DFT results

NaBa4B3N6 [Im-3m], Sr substituting for Ba, 1 in 16; r2SCAN; a: 7.890 angstrom; average nearest-neighbor distance at the 6-coordinate dopant site: 2.751 angstrom; relative change in mean atomic volume: -0.858 %
keithconnite (Pd20Te7), Ni dopant on a Pd site (NiPd) (site 3 of 4), 1/20 substitution; r2SCAN; a: 11.94 angstrom; c-axis lattice parameter: 11.25 angstrom; average nearest-neighbor distance at the 10-coordinate dopant site: 2.815 angstrom; relative change in mean atomic volume: -0.826 %
InSbSe3 [Cmc2_1, No. 36]; HSE06+D3; a: 3.929 angstrom; cell parameter along the b axis: 19.98 angstrom; c-axis lattice parameter: 6.844 angstrom; mass density: 5.855 g/cm^3; mean distance to the closest neighbouring atom: 2.708 angstrom; average interlayer spacing: 9.987 angstrom; vs experiment: InSbSe3 (α, orthorhombic): density = 6.16 g/cm³
tetragonal SnO, C dopant on an O site (CO), 1/16 substitution; r²SCAN+rVV10; a: 3.791 angstrom; c-axis lattice parameter: 4.711 angstrom; average nearest-neighbor distance at the 4-coordinate dopant site: 2.163 angstrom; relative change in mean atomic volume: -1.138 %
Ta2PdSe6 (tantalum palladium selenide) [C2/m, No. 12], P dopant on a Se site (PSe) (site 2 of 3), 1/18 substitution; r²SCAN+D3(BJ); a: 12.51 angstrom; cell parameter along the b axis: 3.368 angstrom; c-axis lattice parameter: 10.40 angstrom; average nearest-neighbor distance at the 3-coordinate dopant site: 2.432 angstrom; relative change in mean atomic volume: -1.046 %
intermetallic MnNi3 [P6_3/mmc, No. 194], Fe dopant on a Mn site (FeMn), 1/6 substitution; r2SCAN; a: 5.022 angstrom; c-axis lattice parameter: 4.087 angstrom; average nearest-neighbor distance at the 12-coordinate dopant site: 2.502 angstrom; relative change in mean atomic volume: -0.846 %
Pb3SnO6 [R-3], In substituting for Pb (site 1 of 2), 16.7% In; r2SCAN; a: 5.884 angstrom; c-axis lattice parameter: 14.16 angstrom; average nearest-neighbor distance at the 6-coordinate dopant site: 2.185 angstrom; relative change in mean atomic volume: -1.799 %
TaOI2 [C2/m, No. 12]; HSE06+D3; a: 15.86 angstrom; cell parameter along the b axis: 3.863 angstrom; c-axis lattice parameter: 7.441 angstrom; mass density: 6.810 g/cm^3; mean distance to the closest neighbouring atom: 2.375 angstrom; β (conventional cell): 105.3 degrees; vs experiment: a = 15.305, b = 3.863, c = 7.467 Å (single crystal, single-crystal X-ray diffraction, on the paper's own axes)
MgO2 [Pa-3], Br substituting for O, 1 in 32; r2SCAN; a: 4.904 angstrom; d_avg (doped site to nearest atom): 2.204 angstrom; relative change in mean atomic volume: 4.399 %
Sn3TiS6Se2 [P3m1, No. 156], Sb dopant on a Sn site (SbSn) (site 3 of 3), 1/12 substitution; r²SCAN+D3(BJ); a: 3.654 angstrom; c-axis lattice parameter: 23.89 angstrom; average nearest-neighbor distance at the 6-coordinate dopant site: 2.659 angstrom; relative change in mean atomic volume: 0.185 %
Zr3N2 [R-3c]; r2SCAN; a: 5.649 angstrom; c-axis lattice parameter: 15.71 angstrom; mass density: 6.922 g/cm^3; mean distance to the closest neighbouring atom: 2.267 angstrom; separation of the closest pair of atoms: 2.267 angstrom
Zr8C3N4O [R-3m], Ge substituting for C, 1 in 6; r2SCAN; a: 6.631 angstrom; c-axis lattice parameter: 16.23 angstrom; average nearest-neighbor distance at the 6-coordinate dopant site: 2.497 angstrom; relative change in mean atomic volume: 3.536 %
CsRb4I5 (cesium rubidium iodide) [R-3m, No. 166], Tl dopant on a Rb site (TlRb) (site 2 of 2), 1/12 substitution; r2SCAN; a: 5.265 angstrom; c-axis lattice parameter: 64.64 angstrom; average nearest-neighbor distance at the 6-coordinate dopant site: 3.606 angstrom; relative change in mean atomic volume: -0.968 %
SnSb2Te4 [R-3m, No. 166], Y dopant on a Sb site (YSb), 1/8 substitution; r²SCAN+rVV10; a: 4.340 angstrom; c-axis lattice parameter: 42.31 angstrom; average nearest-neighbor distance at the 6-coordinate dopant site: 3.086 angstrom; relative change in mean atomic volume: 0.867 %
In3GaAl4P8 (indium gallium aluminum phosphide) [P3m1, No. 156], Zn dopant on a Ga site (ZnGa), 1/4 substitution; r2SCAN; a: 3.964 angstrom; c-axis lattice parameter: 26.27 angstrom; average nearest-neighbor distance at the 4-coordinate dopant site: 2.397 angstrom; relative change in mean atomic volume: -0.221 %
Cu2GeS3 [Imm2, No. 44], Na dopant on a Cu site (NaCu), doped with 25% sodium; r2SCAN; a: 3.775 angstrom; cell parameter along the b axis: 11.47 angstrom; c-axis lattice parameter: 5.453 angstrom; average nearest-neighbor distance at the 4-coordinate dopant site: 2.625 angstrom; relative change in mean atomic volume: 7.545 %
Rb2K4SbBi [P-6m2, No. 187], Cs dopant on a Rb site (CsRb) (next to 3 Bi and 6 K), 1/6 substitution; r2SCAN; a: 6.363 angstrom; c-axis lattice parameter: 10.78 angstrom; average nearest-neighbor distance at the 9-coordinate dopant site: 4.016 angstrom; relative change in mean atomic volume: 1.166 %
V5RuSi2 (vanadium ruthenium silicide) [P-4m2, No. 115]; r2SCAN; a: 4.644 angstrom; c-axis lattice parameter: 4.707 angstrom
AgSe2O5 [P-1, No. 2]; rVV10; a: 5.650 angstrom; cell parameter along the b axis: 6.806 angstrom; c-axis lattice parameter: 7.487 angstrom
TaSn2S4Se2, Cl substituting for S (next to 3 Sn) in a sheet, 1 in 12; r2SCAN; a: 3.630 angstrom; cell parameter along the b axis: 19.88 angstrom; vertical height h between the lowest and highest atoms: 3.200 angstrom; average nearest-neighbor distance at the 3-coordinate dopant site: 2.792 angstrom; per-atom area change ΔA/A0: 1.333 %
intermetallic Sc3PtAu2In3 [P31m, No. 157], Mg dopant on an In site (MgIn), 1/9 substitution; r2SCAN; a: 7.589 angstrom; c-axis lattice parameter: 3.605 angstrom; average nearest-neighbor distance at the 4-coordinate dopant site: 2.731 angstrom; relative change in mean atomic volume: 0.013 %
rock-salt HfC [Fm-3m, No. 225], F dopant on a C site (FC), doped with 3.7% fluorine; r2SCAN; a: 4.647 angstrom; average nearest-neighbor distance at the 6-coordinate dopant site: 2.458 angstrom; relative change in mean atomic volume: 0.418 %
anti-ThCr2Si2-type BiLa2O2, Mg dopant on a Bi site (MgBi), doped with 20% magnesium; r2SCAN; a: 4.115 angstrom; c-axis lattice parameter: 13.93 angstrom; average nearest-neighbor distance at the 20-coordinate dopant site: 3.880 angstrom; relative change in mean atomic volume: -0.358 %
intermetallic Ag2GaAl4 [R-3m, No. 166], Cd dopant on an Ag site (CdAg), 1/8 substitution; r2SCAN; a: 2.932 angstrom; c-axis lattice parameter: 46.80 angstrom; average nearest-neighbor distance at the 12-coordinate dopant site: 2.902 angstrom; relative change in mean atomic volume: 0.998 %
Be3ZnS2Se2 [Cmm2], Cl substituting for S, 1 in 8; r2SCAN; a: 7.370 angstrom; cell parameter along the b axis: 7.307 angstrom; c-axis lattice parameter: 5.128 angstrom; relative change in mean atomic volume: 1.185 %
AuSnSb (gold tin antimonide) [F-43m, No. 216]; PBEsol; a: 6.733 angstrom; mass density: 9.519 g/cm^3; mean distance to the closest neighbouring atom: 2.916 angstrom; mean Au–neighbor distance (8 nearest neighbors): 2.916 angstrom
cubic Mg3N2, Na dopant on a Mg site (NaMg), 1/24 substitution; r2SCAN; a: 9.969 angstrom; average nearest-neighbor distance at the 4-coordinate dopant site: 2.318 angstrom; relative change in mean atomic volume: 1.134 %
BiSbSeTe2, Sn substituting for Sb in a sheet, 1 in 7; r2SCAN; a: 4.267 angstrom; vertical height h between the lowest and highest atoms: 7.159 angstrom; average nearest-neighbor distance at the 6-coordinate dopant site: 2.999 angstrom; per-atom area change ΔA/A0: -0.052 %
intermetallic LuRhSn [P31m, No. 157]; r2SCAN; a: 7.540 angstrom; c-axis lattice parameter: 3.659 angstrom
chalcopyrite SnZnP2, Zr dopant on a Sn site (ZrSn), 1/8 substitution; r2SCAN; a: 5.654 angstrom; c-axis lattice parameter: 11.33 angstrom; average nearest-neighbor distance at the 4-coordinate dopant site: 2.527 angstrom; relative change in mean atomic volume: 0.313 %
intermetallic La2Sc3 [R-3m, No. 166]; r2SCAN; a: 3.480 angstrom; c-axis lattice parameter: 41.37 angstrom
Mn2PdN (manganese palladium nitride) [C2/m, No. 12], O dopant on a N site (ON), 1/8 substitution; PBEsol; a: 4.848 angstrom; cell parameter along the b axis: 2.816 angstrom; c-axis lattice parameter: 6.709 angstrom; average nearest-neighbor distance at the 6-coordinate dopant site: 2.054 angstrom; relative change in mean atomic volume: 0.999 %